{"compound": "LaGa2Al2", "space_group": "I4/mmm, #139", "method": "PBEsol+SOC", "density of states within about 0.2 eV of the Fermi level [states/eV per atom]": 0.434}
{"compound": "BaSc2Mg", "space_group": "Fm-3m, #225", "method": "hybrid DFT (HSE06)", "density of states within about 0.2 eV of the Fermi level [states/eV per atom]": 1.771, "mean Fermi velocity [10⁵ m/s]": 2.070}
{"compound": "NaLuAs2O7", "space_group": "C2, #5", "method": "DFT-PBEsol", "bulk modulus [GPa]": 83}
{"compound": "ZrAuAl", "space_group": "F-43m, #216", "method": "PBEsol+SOC", "remark": "doubtful: the gap is so narrow that the bands may be inverted", "hole mass (harmonic mean over directions) [m_e]": 0.222}
{"compound": "MoPt2-type VPt2", "space_group": "Immm, #71", "method": "HSEsol", "volume [Å³ per atom]": 13.9, "experiment": "volume 14.39 Å³/atom (diffraction)"}
{"compound": "antiperovskite Co3ZnC", "method": "LDA (VWN)", "calculated band gap [eV]": 0.00}
{"compound": "Sc4S3O4", "space_group": "Amm2, #38", "method": "DFT-PBEsol", "bulk modulus [GPa]": 118}
{"compound": "Na2YCuI5Br", "space_group": "P1, #1", "method": "DFT-PBEsol", "remark": "doubtful", "mean electron effective mass [electron masses]": 1.32}
{"compound": "VFeCoSi", "space_group": "F-43m", "method": "SevenNet-l3i5 (machine-learned potential)", "volume [Å³ per atom]": 11.3}
{"compound": "TiNb6Ga", "space_group": "Amm2, #38", "method": "hybrid DFT (HSE06)", "remark": "doubtful: it includes the strain energy of another functional's geometry", "formation energy [eV per atom]": -0.10}
{"compound": "Ra2AsI", "space_group": "R-3m", "system": "-3% uniaxial strain along [11-20], other dimensions held", "method": "DD-r2SCANH", "calculated smallest direct gap [eV]": 2.292}
{"compound": "TiZn2Sn", "space_group": "P4/mmm", "method": "LAK", "volume [Å³ per atom]": 17.4}
{"compound": "KMg3ZnPAs2", "space_group": "Pmm2, #25", "method": "PET-OMat-S+D3(BJ) (machine-learned potential)", "formation energy [eV per atom]": -0.55}
{"compound": "Co2IrAl3", "space_group": "P4/mmm", "method": "DFT (r2SCAN)", "density of states within about 0.2 eV of the Fermi level [states/eV per atom]": 0.273, "spin polarisation near the Fermi level [%]": 41.53, "largest spin moment on one atom [μB]": 0.454}
{"compound": "P2Te", "space_group": "P2_1/m, #11", "method": "HSE06+D3(BJ)", "remark": "doubtful", "calculated smallest direct gap [eV]": 0.301}
{"compound": "BaRh2Sb2", "space_group": "I4/mmm, #139", "method": "SevenNet-l3i5 (machine-learned potential)", "remark": "doubtful: it relaxed to a cell whose proportions differ from the given one's by over 8%", "lowest optical phonon at the zone centre (negative if imaginary) [cm⁻¹]": 33.20}
{"compound": "KInO2", "space_group": "P63/mmc", "method": "DFT-PBEsol", "calculated smallest direct gap [eV]": 2.292}
{"compound": "Hf2Co3Al", "space_group": "Cmmm", "method": "DFT-PBEsol", "density of states within about 0.2 eV of the Fermi level [states/eV per atom]": 0.668, "spin polarisation near the Fermi level [%]": 8.62, "shear modulus (Hill average) [GPa]": 74.76, "Young's modulus (Hill average) [GPa]": 195.7, "largest spin moment on one atom [μB]": 0.683, "Poisson's ratio (Hill average)": 0.309}
{"compound": "NbRu", "space_group": "Cmmm", "method": "PET-OMAD-S (machine-learned potential)", "volume [Å³ per atom]": 15.4, "experiment": "NbRu (P4/mmm): volume 15.88 Å³/atom (diffraction)"}
{"compound": "matlockite-type SrFI", "method": "hybrid DFT (HSE06)", "calculated smallest direct gap [eV]": 5.474}
{"compound": "Y2N", "space_group": "R-3m", "method": "DFT-PBEsol", "lowest optical phonon at the zone centre (negative if imaginary) [cm⁻¹]": 27.29}
{"compound": "Y2LuCrO", "space_group": "P4/mmm", "system": "at 15 GPa", "method": "DFT-PBEsol", "density of states within about 0.2 eV of the Fermi level [states/eV per atom]": 0.829, "spin polarisation near the Fermi level [%]": 1.99, "largest spin moment on one atom [μB]": 3.302}
{"compound": "TiRhAg2", "space_group": "I4/mmm, #139", "method": "hybrid DFT (HSE06)", "calculated band gap [eV]": 0.00}
{"compound": "MgAs2", "space_group": "I4122", "method": "PBEsol+D3(BJ)", "remark": "doubtful: it includes the strain energy of another functional's geometry", "formation energy [eV per atom]": -0.24}
{"compound": "AuGaS2", "space_group": "R-3m, #166", "method": "hybrid DFT (HSE06)", "calculated band gap [eV]": 1.57}
{"compound": "La2Br4ICl", "space_group": "Amm2, #38", "system": "at 1 GPa", "method": "PET-OMAD-S (machine-learned potential)", "remark": "doubtful: it relaxed to a cell whose proportions differ from the given one's by over 8%", "volume [Å³ per atom]": 31.6}
{"compound": "CrCoGe", "space_group": "P6_3/mmc, #194", "method": "DFT-PBEsol", "net magnetic moment [μB per atom]": 0.73}
{"compound": "Ti2N2O", "space_group": "Cmc21", "method": "hybrid DFT (HSE06)", "mean electron effective mass [electron masses]": 0.85}
{"compound": "MoNiSi2", "space_group": "P4/nmm, #129", "method": "DFT-PBEsol", "formation energy [eV per atom]": -0.57}
{"compound": "Sn3S2Se4", "space_group": "P-3m1, #164", "method": "r2SCAN+D3(BJ)", "volume [Å³ per atom]": 25.2}
{"compound": "InGaAlAs3", "space_group": "Pmm2, #25", "method": "PBEsol+D3(BJ)", "mean electron effective mass [electron masses]": 0.04}
{"compound": "MgCd5S6", "space_group": "Cm, #8", "system": "under biaxial strain of -1.2% in the (010) plane", "method": "hybrid DFT (HSE06)", "calculated band gap [eV]": 2.44}